tetragonal RbMgI₂Br (P4/mbm); HSE; computed band gap: 2.63 eV
orthorhombic perovskite KCaF₃; HSE; computed band gap: 8.97 eV; vs lab value: band gap 10.86 eV
tetragonal NdBi₂O₄Br (P4/mmm); r²SCAN (remark: 4f levels left out); computed band gap: 1.65 eV
Hg7O6Cl2 (P-1); r2SCAN+D4; computed band gap: 1.53 eV
rhombohedral Rb₂BaCr₂O₈ (R3̄m); HSE; computed band gap: 4.46 eV
FrIF (P21/c); r2SCAN+rVV10; computed band gap: 2.32 eV
triclinic Mn₂CrO₆ (P1); r2SCAN+U; computed band gap: 0.40 eV
scheelite LiYF₄; r2SCAN0; computed band gap: 11.67 eV; vs lab value: band gap 10.3 eV (scheelite, single crystal)
monoclinic Mn₂PtAl₂ (C2/m); r2SCAN+rVV10; computed band gap: 0.00 eV
orthorhombic RbBi (P2₁2₁2₁); HSE06+D3; computed band gap: 0.95 eV
trigonal CaGa₆N₆ (P3̄m1); r2SCANh; computed band gap: 1.11 eV
tetragonal SmHg₂Ga₂ (I4/mmm); GGA-PBEsol (remark: 4f levels left out); computed band gap: 0.00 eV
Zr₂GaC MAX phase; r²SCAN; computed band gap: 0.00 eV
monoclinic Ba₂MnIF₅ (C2/m); HSE; computed band gap: 5.19 eV
tetragonal YTa₃C₄ (P4/mmm); r²SCAN; computed band gap: 0.00 eV
orthorhombic CsCuZrTe₃ (Cmcm); HSE; computed band gap: 0.20 eV
calcite-type LuBO₃; r²SCAN; computed band gap: 5.75 eV
orthorhombic LiCaBi (Pnma); GGA-PBE; computed band gap: 0.58 eV
Ba2SrHf2O7 (I4/mmm); PBE0; computed band gap: 5.93 eV
orthorhombic RbPbCl₃ (Cmcm); HSE; computed band gap: 4.13 eV
TlAu(CN)2 (R-3m); r²SCAN; computed band gap: 3.24 eV
Mg2MnZn3 (R-3m); r²SCAN; computed band gap: 0.00 eV
cubic Cs₂BiGaBr₆ (Fm3̄m); HSE; computed band gap: 1.06 eV
SrTaO2N (P212121); r2SCANh; computed band gap: 2.05 eV; vs lab value: SrTaO2N (tetragonal perovskite, I4/mcm): band gap 2.1 eV (powder, diffuse reflectance)
trigonal CsLaIrO₆ (P312); GGA-PBE; computed band gap: 0.07 eV
rhombohedral NaInS₂ (R3̄m); HSE; computed band gap: 2.80 eV; vs lab value: band gap 2.3 eV
tetragonal TlInSe₂ (I4/mcm); HSE; computed band gap: 1.24 eV; vs lab value: band gap 1.1 eV
tetragonal CsNaTe (P4/nmm); HSE; computed band gap: 2.81 eV
triclinic SmBO₃; HSE (remark: 4f levels left out); computed band gap: 6.96 eV
K2NiF4-type Rb₂MnF₄; r2SCANh; computed band gap: 4.36 eV
orthorhombic Ba₂BiInS₅ (Cmc2₁); HSE; computed band gap: 2.28 eV; vs lab value: band gap 1.55 eV (UV-vis-NIR optical absorption)
cubic ThMgZn₂ (Fm3̄m); r²SCAN; computed band gap: 0.00 eV